First-principles data

Q: What does PBE give for GaAl2N3 (P3m1) (-2% biaxial strain in the (0001) plane)?
A: The calculated minimum vertical band gap is 2.818 eV.
In experiments on GaAl2N3 (alloy, P63mc), the band gap is 4.87 eV (film, optical transmittance and reflectance).

Task: estimate the HSE06@PBE result for ordered Cd0.5Zn0.5Te (P3m1, #156).
Answer: calculated minimum vertical band gap 1.332 eV

Task: estimate the PBE result for Cu1 K2 Sb1 (Cmcm, #63).
Answer: calculated minimum vertical band gap 1.289 eV

Q: What does PBEsol give for Ba3 O9 Ti2 Zr1 (Cmmm, #65)?
A: The calculated minimum vertical band gap is 2.155 eV.

Task: estimate the HSE06@PBE result for Ba2 Cl4 I2 Mg1 (I4/mmm, #139) (pressure: 1 GPa).
Answer: calculated minimum vertical band gap 4.683 eV

Task: estimate the PBE result for ordered AlTa0.5Nb0.5O4 (Pnc2, #30).
Answer: calculated minimum vertical band gap 3.068 eV

Task: estimate the HSE06 result for a 2D sheet of Hf1 S3 (+1.6% in-plane biaxial strain).
Answer: calculated minimum vertical band gap 2.069 eV

Task: estimate the HSE06@PBE result for 3R-MoS2 (R3m) (+2% uniaxial strain along [0001]).
Answer: calculated minimum vertical band gap 2.304 eV

Q: What does PBE give for 2H-SiC ((0001) biaxial strain, ε = +1%)?
A: The calculated minimum vertical band gap is 3.812 eV.
As measured, unstrained SiC (cubic, F-43m) has a smallest direct gap of 6.0 eV (300 K).

Task: estimate the PBEsol result for Hf1 O6 Pb2 Sn1 (Pmm2, #25) (at the lattice parameters of Pb2TiSnO6).
Answer: calculated minimum vertical band gap 2.269 eV

Q: What does HSE06@PBE give for 2H-MoTe2 (P63/mmc) (+2% uniaxial strain along [11-20])?
A: The calculated minimum vertical band gap is 1.329 eV.
In experiments on MoTe2 (P63/mmc), the smallest direct gap is 1.06 eV (roughly, as the A exciton's energy, at an unstated temperature, by spectroscopic ellipsometry, on exfoliated multilayer flakes).

Q: What does TPSS give for ordered YSc0.5Al0.5N2 (R-3m, #166)?
A: The calculated minimum vertical band gap is 1.270 eV.

Task: estimate the HSE06 result for Cd1 Li2 Si1 Te4 (I-4, #82) ([100], [001] shear strain component = +4.5%).
Answer: calculated minimum vertical band gap 2.485 eV

Task: estimate the PBE0@PBE result for KF (Fm-3m) (+1.6% biaxial strain in the (001) plane).
Answer: calculated minimum vertical band gap 9.013 eV
Measurements on unstrained KF (Fm-3m) find a band gap of 10.9 eV.

Task: estimate the LDA result for S1 Se1 Sn1 (P3m1, #156) ((0001) biaxial strain, ε = -2.4%) (remark: doubtful: the gap is so narrow that the bands may be crossed or inverted).
Answer: calculated minimum vertical band gap 0.645 eV

Q: What does LDA give for ZrWO5 (I4mm) (at 7.5 GPa)?
A: The calculated minimum vertical band gap is 1.462 eV.

Task: estimate the r2SCAN+D3(BJ) result for Cu4Cl3Br (P3m1) (+2.4% uniaxial strain along [1-100]).
Answer: calculated minimum vertical band gap 1.006 eV

Q: What does r2SCAN give for Ge1 Mg1 O2 (P4/nmm, #129)?
A: The calculated minimum vertical band gap is 1.198 eV.

Q: What does PW91 give for Pb2SSe (R-3m) (+0.5% biaxial strain in the (0001) plane)?
A: The calculated minimum vertical band gap is 0.456 eV.
When unstrained PbS0.5Se0.5 (alloy, Fm-3m) is measured, the band gap is 0.33 eV (300 K).

Task: estimate the HSEsol result for TiSnSi2O8 (P3) (at 1.5 GPa).
Answer: calculated minimum vertical band gap 5.444 eV

Q: What does PBE give for Ge2 Si1 (P3m1, #156)?
A: The calculated minimum vertical band gap is 0.542 eV.

Q: What does PBEsol give for TiO2 (P42/nmc) (on the lattice of ZrO2)?
A: The calculated minimum vertical band gap is 2.021 eV.
When unstrained TiO2 (anatase, I41/amd) is measured, the smallest direct gap is 3.5 eV.

Q: What does PW91 give for cubic LaAlO3 (+0.8% [111] uniaxial strain)?
A: The calculated minimum vertical band gap is 3.606 eV.
Measurements on unstrained LaAlO3 (R-3c) find a band gap of 5.6 eV (single crystal, optical measurement).

Q: What does PBE give for In2Ge2O5 (P-3m1)?
A: The calculated minimum vertical band gap is 0.436 eV.